DFT results

compound & symmetry & theory & P-wave velocity [km/s] & v$_T$ [km/s] & Debye temperature θ$_D$ [K] & expt. \\
\hline
Na2Ti2As2O & I4/mmm & rev-vdW-DF2 & 5.18 & 2.77 & 349 & - \\
alpha-NbO$_2$ & #88 & r2SCAN+rVV10 & 7.84 & 3.91 & 572 & longitudinal speed of sound = 7.877 km/s (tetragonal, 298 K, Hill average from single-crystal constants, ultrasonic pulse), transverse speed of sound = 4.069 km/s (tetragonal, 298 K, Hill average from single-crystal constants, ultrasonic pulse), Debye temperature = 597.1 K (tetragonal, 298 K, from elastic constants, Hill average from single-crystal constants, ultrasonic pulse) \\
BaMn$_2$P$_2$ & #139 & rVV10 & 5.22 & 2.93 & 361 & Debye temperature = 348 K (ThCr2Si2-type tetragonal, single crystal, calorimetric, low-temperature heat capacity) \\
ThCr2Si2-type LaPd$_2$As$_2$ & - & optB86b-vdW & 4.35 & 2.12 & 262 & Debye temperature = 261 K (calorimetric, low-temperature specific heat) \\
rutile NiF$_2$ & - & r2SCAN+rVV10 & 5.95 & 2.61 & 375 & longitudinal speed of sound = 6.147 km/s (rutile, 300 K, isotropic Hill average from single-crystal elastic constants, ultrasonic pulse), transverse speed of sound = 3.088 km/s (rutile, 300 K, isotropic Hill average from single-crystal elastic constants, ultrasonic pulse), Debye temperature = 461.9 K (rutile, 300 K, from elastic constants, from Hill average sound velocities at room temperature, ultrasonic pulse) \\
zinc-blende HgSe & F-43m & r2SCAN+rVV10 & 2.96 & 1.25 & 135 & Debye temperature = 153 K (sphalerite, 0 K) \\
LaFe4Sb12 & Im-3 & revPBE & 4.51 & 2.68 & 308 & longitudinal speed of sound = 4.6 km/s (skutterudite, 298 K, 99% dense), transverse speed of sound = 2.71 km/s (skutterudite, 298 K, 99% dense), Debye temperature = 305 K \\
rock-salt NaBr & #225 & DFT-PBE & 3.33 & 1.91 & 208 & longitudinal speed of sound = 3.284 km/s (298 K), transverse speed of sound = 1.912 km/s (rock salt, 300 K, Hill average of single-crystal elastic constants, ultrasonic pulse), Debye temperature = 225 K (rocksalt, calorimetric, low-temperature limit) \\
rhombohedral Sb$_2$Te$_3$ & #166 & SCAN & 2.27 & 1.37 & 125 & longitudinal speed of sound = 2.95 km/s (polycrystal, 300 K, resonant ultrasound), transverse speed of sound = 1.75 km/s (polycrystal, 300 K, resonant ultrasound), Debye temperature = 160 K (trigonal, 80 K) \\
perovskite GdMnO$_3$ & - & revPBE & 5.37 & 2.90 & 416 & Debye temperature = 474 K (orthorhombic, 300 K) \\
rock-salt LaN & - & PBE+D3 & 5.62 & 3.17 & 398 & Debye temperature = 300 K (B1, calorimetric, computed per mole of metal atoms, not per mole of all atoms, low-temperature specific heat) \\
A15 Nb$_3$Au & - & revTPSS & 5.11 & 2.52 & 316 & Debye temperature = 280 K (A15, calorimetric) \\
rhombohedral S & R-3 & r2SCAN+D3 & 3.28 & 1.97 & 220 & S (α, orthorhombic, Fddd): Debye temperature = 527 K (298 K) \\
C15 CsBi$_2$ & - & AM05 & 2.38 & 1.21 & 120 & Debye temperature = 123 K (single crystal, calorimetric, low-temperature specific heat) \\
MnGa$_4$ & #229 & revPBE+D3 & 5.46 & 3.32 & 425 & Debye temperature = 389 K (cubic PtHg4 type, calorimetric, relaxation calorimetry) \\
Cu3Mg(OH)6Cl2 & P-3m1 & AM05 & 4.84 & 2.74 & 405 & - \\